ScAu<sub>4</sub> [I4/m, #87] | AM05 (remark: doubtful: it includes the strain energy of another functional's geometry) | formation enthalpy -0.56 eV per atom; vs measured: formation enthalpy = -286.5 kJ/mol (high-temperature direct synthesis calorimetry)
Ba<sub>2</sub>Ir<sub>2</sub>Zn [R-3m, #166] | LDA (remark: doubtful: it includes the strain energy of another functional's geometry) | formation enthalpy -0.01 eV per atom
ScLiSSe [R3m] | SevenNet-l3i5 (machine-learned potential) | formation enthalpy -1.65 eV per atom
CaIrGaAl [R3m, #160] | optB88-vdW | formation enthalpy -0.67 eV per atom
Ti4WRu3 [P4/mmm] | r²SCAN | formation enthalpy -0.62 eV per atom
Zn7Se4S2Te [Cm] | r2SCAN+D3(BJ)-ATM | formation enthalpy -0.83 eV per atom
Nb<sub>7</sub>Ge [Pm-3, #200] | r²SCAN | formation enthalpy -0.18 eV per atom
NaLi2BiCl6 [R3] | PBEsol | formation enthalpy -1.54 eV per atom
In<sub>2</sub>Ga<sub>2</sub>AlAs<sub>5</sub> [R3m, #160] | PBEsol | formation enthalpy -0.26 eV per atom
NaInSeTe [R3m, #160] | SG4 | formation enthalpy -0.53 eV per atom
Mg<sub>3</sub>PtCu<sub>2</sub> [P4/mmm, #123] | HSE06 | formation enthalpy -0.39 eV per atom
AuHg<sub>2</sub>AlS<sub>4</sub> [I-42m, #121] | r²SCAN | formation enthalpy -0.48 eV per atom